First-principles data

DFT (r2SCAN) gives AuCu3Sn4 (C2) (-1% biaxial strain in the (001) plane) a V/N of 19.5 Å³/atom.
DFT (LDA) predicts that cubic Laves phase MgZn2 has a V/N of 15.1 Å³/atom. In experiments on MgZn2 (P63/mmc), the volume is 16.23 Å³/atom (diffraction).
GFN1-xTB (tight binding) gives zinc-blende Sn0.5Ge0.5 a V/N of 28.3 Å³/atom.
MACE-MPA-0+D3(BJ) (machine-learned potential) gives B3P2As (I-4m2, no. 119) (-0.5% uniaxial strain along [100]) a V/N of 12.0 Å³/atom.
DFT (PBE) predicts that ReMn5Pt2 (P4/mmm, no. 123) (+3% biaxial strain in the (001) plane) has a V/N of 13.7 Å³/atom.
DFT (PBEsol) predicts that BaNi2P2O8 (R-3) (+1.5% biaxial strain in the (10-10) plane) has a V/N of 12.0 Å³/atom. In the lab, unstrained BaNi2P2O8 (R-3) shows a volume of 11.91 Å³/atom (diffraction).
DFT (PBEsol) predicts that ZrTiC2 (Pmmn) has a V/N of 11.3 Å³/atom.
DFT (PBEsol) gives Zr2TaTiSi4 (Pm) (+3% uniaxial strain along [100]) a V/N of 16.2 Å³/atom.
DFT (LDA) predicts that CaCu2Si2 (I4/mmm, no. 139) (at 6 GPa) has a V/N of 14.6 Å³/atom. When CaCu2Si2 (I4/mmm) at ambient pressure is measured, the volume is 16.32 Å³/atom (diffraction).
DFT (r2SCAN) predicts that Ni2Cu3Al3 (C2/m) (+1.5% biaxial strain in the (010) plane) has a V/N of 12.4 Å³/atom.
DFT (PBE) gives CsCl-type YAu a V/N of 23.4 Å³/atom. Measurements on it find a volume of 22.54 Å³/atom (diffraction).
DFT (PBE) predicts that Pt5InAl (P4/mmm, no. 123) has a V/N of 16.7 Å³/atom.
PET-OMAD-S (machine-learned potential) gives geikielite (magnesium titanate) (R-3, no. 148) (-2% biaxial strain in the (0001) plane) a V/N of 9.9 Å³/atom. Experimentally, unstrained MgTiO3 (R-3) has a volume of 10.26 Å³/atom (diffraction).
optB88-vdW predicts that Pt3S2Se4 (C2/m) (remark: doubtful: it relaxed to a cell whose proportions differ from the given one's by over 8%) has a V/N of 21.1 Å³/atom.
DFT (r2SCAN) gives Hf5Ge3 (P63/mcm, no. 193) a V/N of 19.0 Å³/atom.
PET-MAD-S 1.6+D3(BJ) (machine-learned potential) gives LiHgP (F-43m, no. 216) (+2% biaxial strain in the (111) plane) a V/N of 19.1 Å³/atom.